Calculated properties

Formula & Space group & Case & lab value & Functional & Remark & Result \\
\hline
ordered InSe$_{0.5}$S$_{0.5}$ & - & Te dopant on a Se site (Te$_\text{Se}$) in a sheet, site fraction 1/9 & - & DFT (PBEsol) & doubtful & ionisation energy 5.91 eV \\
CsRbSiAs2 & Ima2 & - & - & HSE06@PBE & - & calculated largest energy gap near the Fermi level 1.732 eV; calculated occupied-unoccupied gap 1.732 eV \\
Li3Au & Fm-3m & Mg substituting for Li (next to 8 Li), 1 in 24 & - & DFT (PBEsol) & - & DOS near E$_F$ (about ±0.4 eV) 0.344 states/eV per atom \\
4H-SnS$_2$ & P6$_3$mc & atomically thin sheet, 2L & bulk SnS2 (4-layer polytype, P63mc): band gap 2.22 eV (optical absorption) & optB86b-vdW & - & calculated VBM–CBM gap 1.39 eV \\
MnCoPdNi & Pmm2 & - & - & DFT (PBEsol) & - & volume 12.2 Å³ per atom \\
Hf3SeS5 & - & sheet & - & DFT (PBE) & doubtful: it includes the strain energy of another functional's geometry & E$_f$ -1.54 eV per atom \\
MoSTe & P-3m1 & neutral Te interstitial, 36-atom cell, from the pure elements & - & PET-OMat-S+D3(BJ) (machine-learned potential) & doubtful: the cells may differ in a second way, such as a distortion that only some of them made, so their differences needn't come from the stated change & E$_f$ 2.41 eV \\
ordered Sc$_{0.6}$Al$_{0.3}$In$_{0.1}$N & Pm & - & - & DFT (PBE) & - & directionally averaged hole effective mass (harmonic mean) 0.688 m₀ \\